Computed values

Compound	Space group	System	Theory	Remark	Calculated min. direct gap [eV]	experimental value
BaAg₂SiSe₂Te₂ (100) surface	No. 5	film 7.3 angstroms in thickness	vdW-DF-cx	-	1.921	-
AgSbS2	P2/c	-	HSE	-	1.363	AgSbS2 (miargyrite, monoclinic, Cc): band gap = 1.72 eV (powder, diffuse reflectance spectroscopy)
SrLaO₄ (010) surface	No. 8	film 8.1 angstroms in thickness	HISS	doubtful	0.245	-
Ga₂SSe₂	No. 8	-	HSE	-	1.788	-
GaBN₂ (11-20) surface	No. 156	film 4.3 angstroms in thickness	HSE	-	2.811	-
SrCO3	P21/m	-	GGA-PBEsol	-	4.635	-
ScBi₃Se₆ (010) surface	No. 11	film 4.0 angstroms in thickness	HSE	-	1.970	-
W₂SeTe₃	No. 11	nanosheet, 1L nanosheet	evGW0@PBEsol	-	1.929	-